Formula & Space group & System & Functional & Result & expt. \\
\hline
Co2Sn3Pb & Fmm2 & at 4 GPa & r²SCAN & a-axis length 5.427 Å; b 8.979 Å; c 8.882 Å; D$_{calc}$ 10.46 g/cc; nearest-neighbor distance averaged over all atoms 2.695 Å; minimum first-shell distance around Pb 2.749 Å & - \\
rhombohedral CoMoRu$_{4}$ & R3 & +1.6% biaxial strain in the (0001) plane & r²SCAN & a-axis length 4.735 Å; c 12.59 Å; D$_{calc}$ 11.39 g/cc; nearest-neighbor distance averaged over all atoms 2.601 Å; minimum first-shell distance around Co 2.595 Å; longest Co–neighbour distance in the first coordination sphere 2.734 Å & - \\
orthorhombic nickel monosilicide & Pnma & -1% biaxial strain in the (100) plane & r²SCAN & a-axis length 5.176 Å; b 3.289 Å; c 5.523 Å; D$_{calc}$ 6.129 g/cc; nearest-neighbor distance averaged over all atoms 2.261 Å; minimum first-shell distance around Si 2.261 Å & NiSi (Pnma): a = 5.15, b = 3.35, c = 5.6 Å (powder, X-ray diffraction, on the paper's own axes); unstrained NiSi (B31 (MnP type), Pnma): density = 5.86 g/cm³ \\
rhombohedral STeW & R3m & +1% biaxial strain in the (0001) plane & r²SCAN+D3(BJ) & a-axis length 3.379 Å; c 39.86 Å; D$_{calc}$ 8.686 g/cc; nearest-neighbor distance averaged over all atoms 2.528 Å; minimum first-shell distance around Te 2.708 Å; longest Te–neighbour distance in the first coordination sphere 2.710 Å & - \\
hexagonal cadmium(II) telluride & - & at 2 GPa & r²SCAN & a-axis length 4.562 Å; c 7.493 Å; D$_{calc}$ 5.904 g/cc; nearest-neighbor distance averaged over all atoms 2.798 Å; minimum first-shell distance around Te 2.798 Å; longest Te–neighbour distance in the first coordination sphere 2.801 Å & CdTe (wurtzite, P63mc) at ambient pressure: a = 4.57, c = 7.47 Å (298 K), density = 5.9 g/cm³ (300 K) \\
tetragonal ordered Cs$_{0.5}$Rb$_{0.5}$MgP & P4mm & - & r²SCAN & a-axis length 4.505 Å; c 8.305 Å; D$_{calc}$ 3.241 g/cc; nearest-neighbor distance averaged over all atoms 2.942 Å; mean Mg–neighbor distance (4 nearest neighbors) 2.640 Å & - \\
orthorhombic AlBGa$_{2}$P$_{4}$ & Amm2 & - & r²SCAN & a-axis length 3.698 Å; b 7.441 Å; c 10.52 Å; D$_{calc}$ 3.456 g/cc; nearest-neighbor distance averaged over all atoms 2.180 Å; minimum first-shell distance around Ga 2.282 Å & - \\
trigonal HfSeTe & P3m1 & at 3 GPa & r²SCAN+rVV10 & a-axis length 3.794 Å; c 6.230 Å; D$_{calc}$ 8.235 g/cc; nearest-neighbor distance averaged over all atoms 2.717 Å; minimum first-shell distance around Hf 2.646 Å; longest Hf–neighbour distance in the first coordination sphere 2.858 Å & - \\
InGa2N3 & Imm2 & at 7.5 GPa & PBEsol & a-axis length 3.231 Å; b 9.751 Å; c 4.607 Å; D$_{calc}$ 6.779 g/cc; nearest-neighbor distance averaged over all atoms 1.951 Å; minimum first-shell distance around N 1.916 Å & - \\
Cd2Hg2ZnS5 & R3m & - & r²SCAN & a-axis length 4.091 Å; c 50.58 Å; D$_{calc}$ 5.788 g/cc; nearest-neighbor distance averaged over all atoms 2.483 Å & - \\
orthorhombic C$_{2}$RhY & Amm2 & -1% uniaxial strain along [010] & r²SCAN & a-axis length 3.526 Å; b 4.619 Å; c 6.538 Å; D$_{calc}$ 6.732 g/cc; nearest-neighbor distance averaged over all atoms 1.859 Å; minimum first-shell distance around Rh 2.059 Å & - \\
tetragonal CoMo & P4/mmm & - & r²SCAN & a-axis length 2.625 Å; c 3.677 Å; D$_{calc}$ 10.15 g/cc; nearest-neighbor distance averaged over all atoms 2.613 Å; minimum first-shell distance around Mo 2.613 Å; longest Mo–neighbour distance in the first coordination sphere 2.625 Å & - \\
Cd2Be2SSe3 & P3m1 & - & r²SCAN & a-axis length 3.908 Å; c 13.26 Å; D$_{calc}$ 4.847 g/cc; nearest-neighbor distance averaged over all atoms 2.328 Å & - \\
trigonal Co$_{2}$CuNb$_{3}$ & P$\bar{3}$m1 & -1% uniaxial strain along [11-20] & r²SCAN & a-axis length 4.295 Å; c 5.355 Å; D$_{calc}$ 8.996 g/cc; nearest-neighbor distance averaged over all atoms 2.544 Å; minimum first-shell distance around Cu 2.677 Å; longest Cu–neighbour distance in the first coordination sphere 2.875 Å & - \\
hexagonal Co$_{4}$NiPt & P6/mmm & - & r²SCAN & a-axis length 4.045 Å; c 4.983 Å; D$_{calc}$ 11.51 g/cc; nearest-neighbor distance averaged over all atoms 2.387 Å; minimum first-shell distance around Co 2.335 Å; longest Co–neighbour distance in the first coordination sphere 2.670 Å & - \\
Ga2STe2 & Imm2 & - & r²SCAN & a-axis length 4.136 Å; b 12.02 Å; c 5.871 Å; D$_{calc}$ 4.856 g/cc; nearest-neighbor distance averaged over all atoms 2.395 Å & - \\
cubic Ni$_{3}$W & Pm$\bar{3}$m & - & r²SCAN & a-axis length 3.612 Å; D$_{calc}$ 12.69 g/cc; nearest-neighbor distance averaged over all atoms 2.554 Å & - \\
orthorhombic ordered Zr$_{0.5}$Ti$_{0.5}$GeO$_{4}$ & Immm & at 10 GPa & HSE06 & a-axis length 5.894 Å; b 6.331 Å; c 6.453 Å; D$_{calc}$ 5.687 g/cc; nearest-neighbor distance averaged over all atoms 1.894 Å; minimum first-shell distance around O 1.866 Å & - \\
monoclinic NiSi$_{4}$TiZr$_{2}$ & Pm & - & PBEsol & a-axis length 5.107 Å; b 3.870 Å; c 6.281 Å; D$_{calc}$ 5.498 g/cc; nearest-neighbor distance averaged over all atoms 2.490 Å; lattice angle β of the conventional cell 102.5 deg & - \\
hexagonal AuCu & P$\bar{6}$m2 & - & r²SCAN & a-axis length 2.837 Å; c 4.275 Å; D$_{calc}$ 14.52 g/cc; nearest-neighbor distance averaged over all atoms 2.693 Å & AuCu (tetra-auricupride, P4/mmm): density = 15.03 g/cm³ \\
orthorhombic ordered AlP$_{0.5}$Sb$_{0.5}$ & Pmc2$_{1}$ & at 6 GPa & r²SCAN & a-axis length 3.998 Å; b 6.941 Å; c 6.600 Å; D$_{calc}$ 3.748 g/cc; nearest-neighbor distance averaged over all atoms 2.395 Å; minimum first-shell distance around Al 2.326 Å & - \\
Ta3Sn & Pm-3n & -1.5% uniaxial strain along [111] & r²SCAN & a-axis length 5.295 Å; D$_{calc}$ 14.80 g/cc; nearest-neighbor distance averaged over all atoms 2.725 Å; minimum first-shell distance around Sn 2.952 Å; longest Sn–neighbour distance in the first coordination sphere 2.969 Å & unstrained Ta3Sn (A15, Pm-3n): a = 5.28 Å \\
triclinic SbSeTe & P$\bar{1}$ & - & PBEsol & a-axis length 4.103 Å; b 6.773 Å; c 7.186 Å; D$_{calc}$ 6.321 g/cc; nearest-neighbor distance averaged over all atoms 2.704 Å; mean Se–neighbor distance (3 nearest neighbors) 2.798 Å & - \\
monoclinic ordered Ba$_{0.5}$Sr$_{0.5}$Pb$_{2}$Te$_{3}$ & C2/m & -3.6% uniaxial strain along [010] & r²SCAN & a-axis length 8.233 Å; b 13.64 Å; c 8.214 Å; D$_{calc}$ 6.895 g/cc; nearest-neighbor distance averaged over all atoms 3.236 Å; minimum first-shell distance around Pb 3.195 Å & - \\
Hf3CN2 & Immm & - & r²SCAN & a-axis length 3.229 Å; b 4.556 Å; c 9.704 Å; D$_{calc}$ 13.39 g/cc; nearest-neighbor distance averaged over all atoms 2.270 Å & - \\
tetragonal ordered Cs$_{0.5}$Rb$_{0.5}$LiS & P4mm & - & r²SCAN & a-axis length 4.429 Å; c 7.626 Å; D$_{calc}$ 3.290 g/cc; nearest-neighbor distance averaged over all atoms 2.823 Å & - \\
orthorhombic IrO$_{4}$Pd & Cmmm & - & r²SCAN & a-axis length 6.359 Å; b 6.376 Å; c 3.185 Å; D$_{calc}$ 9.327 g/cc; nearest-neighbor distance averaged over all atoms 1.949 Å; minimum first-shell distance around Pd 1.988 Å & - \\
trigonal ordered Sn$_{0.25}$Si$_{0.75}$ & P$\bar{3}$m1 & +3% uniaxial strain along [0001] & r²SCAN & a-axis length 4.009 Å; c 13.78 Å; D$_{calc}$ 3.515 g/cc; nearest-neighbor distance averaged over all atoms 2.445 Å; minimum first-shell distance around Si 2.402 Å; longest Si–neighbour distance in the first coordination sphere 2.670 Å & - \\
orthorhombic ordered CaSe$_{0.25}$Te$_{0.75}$ & Cmmm & -3% uniaxial strain along [010] & r²SCAN & a-axis length 8.917 Å; b 12.17 Å; c 4.454 Å; D$_{calc}$ 4.275 g/cc; nearest-neighbor distance averaged over all atoms 3.023 Å; minimum first-shell distance around Te 3.043 Å & - \\
monoclinic ordered Sc$_{2}$Se$_{1.5}$S$_{0.5}$Te & C2 & - & r²SCAN & a-axis length 6.619 Å; b 12.65 Å; c 6.619 Å; D$_{calc}$ 4.400 g/cc; nearest-neighbor distance averaged over all atoms 2.678 Å; lattice angle β of the conventional cell 106.5 deg & - \\
tetragonal SrAl$_{2}$S$_{4}$ (strontium thioaluminate) & I422 & - & r²SCAN & a-axis length 7.494 Å; c 5.895 Å; D$_{calc}$ 2.707 g/cc; nearest-neighbor distance averaged over all atoms 2.390 Å & - \\
orthorhombic In$_{3}$PdPt$_{2}$Zn$_{3}$Zr$_{3}$ & Imm2 & at 5 GPa & r²SCAN & a-axis length 4.611 Å; b 13.84 Å; c 6.493 Å; D$_{calc}$ 10.51 g/cc; nearest-neighbor distance averaged over all atoms 2.794 Å; minimum first-shell distance around Zn 2.767 Å & - \\